Simulation summary

When RbZn4(BO3)3 [No. 13] is calculated with HSE06, the calculated least direct gap is 4.79 eV and the calculated band gap with spin-orbit coupling is 4.77 eV.

When Zn3(AsO4)2 [P21/c] is calculated with HSE06, the calculated least direct gap is 4.51 eV and the calculated band gap with spin-orbit coupling is 4.35 eV.

We ran HSE06 on pure-silica zeolite A (silicon(IV) oxide) and found that its calculated least direct gap is 7.37 eV. As measured, SiO2 (P42/mnm) has an optical gap of 8.75 eV (single crystal, 290 K, optical absorption threshold).

When tetragonal calcium wolframate is calculated with HSE06, the calculated least direct gap is 5.71 eV and the calculated band gap with spin-orbit coupling is 5.67 eV.

When Sc3MoN4 [No. 13] is calculated with HSE06, the calculated least direct gap is 1.46 eV.

When Ca3PdSb2 [No. 62] is calculated with HSE06, the calculated least direct gap is 0.68 eV and the calculated band gap with spin-orbit coupling is 0.58 eV.

We ran HSE06 on wurtz-stannite Ag2ZnSiS4 and found that its calculated least direct gap is 2.51 eV, its calculated band gap with spin-orbit coupling is 2.51 eV, its density is 4.30 g/cm³ and its energy above competing phases is 14 meV/atom. Experiment gives Ag2ZnSiS4 (Pc) an optical gap of 3.28 eV (at an unstated temperature, by diffuse reflectance spectroscopy). Experiment gives Ag2ZnSiS4 (Pc) an optical gap of 3.28 eV. Experiment gives Ag2ZnSiS4 (monoclinic, Pc) a density of 4.366 g/cm³ (calculated from X-ray cell).

We ran HSE06 on stolzite (lead(II) tungstate) and found that its calculated least direct gap is 4.55 eV. Measurements on it find a band gap of 3.9 eV (scheelite).

When strontium titanium oxide (SrTiO3) [No. 194] is calculated with HSE06, the calculated least direct gap is 3.34 eV and the calculated band gap with spin-orbit coupling is 3.34 eV. When SrTiO3 (Pm-3m) is measured, the smallest direct gap is 3.74 eV (photoelectrolysis quantum efficiency) and the band gap is 3.2 eV (powder, photoelectrochemical photocurrent spectrum).

When rocksaline MgMoN2 is calculated with HSE06, the calculated least direct gap is 2.38 eV and the calculated band gap with spin-orbit coupling is 1.24 eV.

We ran HSE06 on Ca3SiO [Pnma] and found that its calculated least direct gap is 0.63 eV, its density is 2.62 g/cm³ and its energy above competing phases is -17 meV/atom. In the lab, it shows a band gap of 0.87 eV (powder, diffuse reflectance).

We ran HSE06+D3 on Ag2MgSiS4 [No. 7] and found that its calculated least direct gap is 3.39 eV, its density is 3.93 g/cm³ and its energy above competing phases is 16 meV/atom.

When vanadium trioxide (V2O3) [No. 15] is calculated with r²SCAN+U, the calculated least direct gap is 0.87 eV. In the lab, it shows an optical gap of 0.66 eV (monoclinic, low-temperature insulating phase).

When pyrite-type magnesium difluoride is calculated with HSE06, the calculated least direct gap is 9.39 eV. Measurements on MgF2 (P42/mnm) find a band gap of 12.4 eV (reflectance).

We ran HSE06 on MgCd2Zn2S5 [I-4m2] and found that its calculated least direct gap is 2.76 eV.

When platinum(IV) selenide (PtSe2) [No. 166] is calculated with HSE06, the calculated least direct gap is 1.37 eV.